DFT results

Compound  Space group  Case  Functional  Remark  Result  measured
Hg1 Se1 Te1 Zn1  R3m  -  r²SCAN+D3(BJ)  -  V/N 28 Å³/atom  -
F10 Mg1 V2 Zn1  C2  -  SCAN  -  computed energy gap 1.6 eV  -
Na2ReI4Br2  -  sheet  PBE  doubtful: it includes the strain energy of another functional's geometry  formation energy from the elements -0.7 eV atom⁻¹  -
C1 Hf1 N1 Ti1 (110)  P4/mmm  6.7 Å slab  WC  -  vacuum work function 3.2 eV  -
monoclinic ZrO2  P21/c  (010) surface, 13.1 Å film  r2SCAN  -  conduction band minimum below the vacuum level 1.2 eV  ZrO2 (phase not stated): electron affinity 2.4 eV
manganese sulfide  R3̄m  neutral vacant sulfur site (Va(S)), supercell of 28 atoms, under manganese-rich conditions  PBEsol  -  formation energy E_f 2.0 eV  -
monoclinic HfO2  P21/c  W substituting for Hf, 1 in 8  PBE  -  a-axis lattice constant 5.153 Å; cell parameter along the b axis 5.194 Å; lattice parameter c 5.332 Å; average bond length at the dopant site (7 nearest neighbors) 2.122 Å; ΔV_atom/V_atom -1.036 %  -
Ga3 La1 Pd1  I4̄m2  neutral vacant gallium site (Va(Ga)) (5-fold site), 25-site supercell, all Δμ = 0 relative to the elemental phases  LDA  -  formation energy E_f 1.6 eV  -
rock-salt europium monoxide (110)  -  8.8 Å slab  PBEsol  -  average nearest-neighbor distance ⟨d_NN⟩ 2.379 Å; film thickness (nucleus to nucleus) 7.068 Å; minimum distance between any two atoms 2.287 Å  -
Ge3 Ni2 Pd4  Amm2  -  optB88-vdW  -  density of states within about 0.4 eV of the Fermi energy 0.336 states/eV per atom  -
Co2RhIr  Pmm2  -  r2SCAN  doubtful: it includes the strain energy of another functional's geometry  Co₃Ir–Rh₃Ir mixing energy (Pmm2 endmembers as reference) -27.50 meV/atom  -
Al3 Cu2  P3̄m1  -  SevenNet-l3i5 (machine-learned potential)  -  formation energy from the elements -0.2 eV atom⁻¹  -
AgAl  P2/m  Au substituting for Ag (next to 10 Ag and 2 Al), 1 in 16  PBEsol  doubtful: it includes the strain energy of another functional's geometry  substitutional energy -0.2 eV  -
Ag3 Au1  -  (0001)-oriented film, roughly 7 Å in thickness, outermost Ag sites occupied by Pt  PBE  doubtful  density of states within about 0.2 eV of the Fermi energy 0.779 states/eV per atom  -
Lu2 Zn17  R3̄m  -  PBEsol  -  V/N 15 Å³/atom  volume 15.85 Å³/atom (diffraction)
Br1 Cr1 Li1 P1  P3m1  tellurium on the bromine site (Te(Br)), site fraction 1/9  PET-OMat-S (machine-learned potential)  -  substitutional energy 1.2 eV  -
M'-yttrium tantalate  P2/c  neutral yttrium-on-tantalum antisite defect (Y(Ta)), calculated in a cell of 24 atoms  r2SCAN  -  avg. 1NN radial relaxation around the defect (+ outward, − inward) 0.200 Å; largest host-atom relaxation distance 0.369 Å  -
ordered NbAs₀.₅P₀.₅ (010)  Imm2  5.1 Å slab  PBEsol  -  density of states within about 0.2 eV of the Fermi energy 0.910 states/eV per atom  -
S1 Se1 Zr1  P3m1  free-standing 2D crystal, 2L  LDA  doubtful  conduction band minimum below the vacuum level 5.6 eV  -
Pt2 S1 Se2 Te1  P3m1  neutral sulfur-on-selenium antisite defect (S(Se)) (site 2 of 2), calculated in a cell of 24 atoms  PBE+D3(BJ)  -  avg. 1NN radial relaxation around the defect (+ outward, − inward) -0.036 Å; largest host-atom relaxation distance 0.072 Å  -
C1 N3 Zr4 (010)  C2/m  4.8 Å slab  PBE  -  computed energy gap 0.0 eV  -
As2 Mn3  C2/m  -  PBEsol  -  density of states within about 0.2 eV of the Fermi energy 0.869 states/eV per atom; spin polarization around the Fermi energy -12.94 %; largest single-site spin moment (m_max) 2.786 Bohr magnetons  ordered moment 4.48 μB (for Mn, give or take 0.13, the largest of four Mn sites, at 3 K, by neutron diffraction, on a powder)
C1 F1 O3 Rb1 Sr1 (112̄0)  P6̄m2  5.3 Å slab  PBEsol  -  conduction band minimum below the vacuum level 1.6 eV  -
Ba1 O6 Sr1 Te2  Pm  -  WC  -  formation energy from the elements -2.0 eV atom⁻¹  -